Calculated properties

PET-MAD-S 1.6 (machine-learned potential) predicts that ZrTa2SiC4 (P3m1) has a V/N of 13.7 Å³ per atom.
PET-OMat-S (machine-learned potential) gives Pb4CdS3Se2 (I4/mmm) (uniaxial strain ε = +1.2% along [001]) a V/N of 27.7 Å³ per atom.
GGA-PBEsol gives cubic SrVO3 (Pm-3m) (+1% uniaxial strain along [110]) a V/N of 11.2 Å³ per atom. As measured, unstrained SrVO3 (Pm-3m) has a volume of 11.32 Å³/atom (diffraction).
PET-OMat-S+D3(BJ) (machine-learned potential) predicts that hexagonal SrNiO3 (P63/mmc) (uniaxial strain ε = +3% along [1-100]) has a V/N of 12.1 Å³ per atom.
GGA-PBEsol gives SnGe4Se5 (C2/m) (+0.5% uniaxial strain along [100]) a V/N of 22.4 Å³ per atom.
r²SCAN predicts that Lu2SSe2 (Immm) (uniaxial strain ε = -2% along [001]) has a V/N of 25.6 Å³ per atom.
PET-MAD-S 1.6 (machine-learned potential) gives Ba2IrCuIn4 (Amm2) a V/N of 26.5 Å³ per atom.
r²SCAN gives Mg14Si5O24 (Pbam) (-1% biaxial strain in the (001) plane) a V/N of 9.6 Å³ per atom. Experimentally, unstrained Mg14Si5O24 (Pbam) has a volume of 9.72 Å³/atom (diffraction).
rVV10 predicts that C16H4I4N4 (P-1) has a V/N of 14.8 Å³ per atom.
HSE predicts that CuAlSTe (C2) has a V/N of 22.9 Å³ per atom.
LDA predicts that MgIr2CoC (P4/mmm) has a V/N of 12.1 Å³ per atom.
r²SCAN predicts that ZnAc2O4 (I4/mmm) (+1% (001) biaxial strain) has a V/N of 15.1 Å³ per atom.
GGA-PBEsol predicts that VIrCoGa (F-43m) has a V/N of 12.8 Å³ per atom.
SevenNet-0 (machine-learned potential) gives ordered AgAlS0.5Te1.5 (P1) (ordered P1 structure with 42% unlike-atom pairs) a V/N of 28.9 Å³ per atom.
HSE gives Zn4O3Se (I-42m) a V/N of 14.2 Å³ per atom.
rigid-ion Morse (force field) predicts that SnO2 (Fd-3m) (uniaxial strain ε = -1.2% along [110]) has a V/N of 15.1 Å³ per atom. As measured, unstrained SnO2 (P42/mnm) has a volume of 11.91 Å³/atom (diffraction).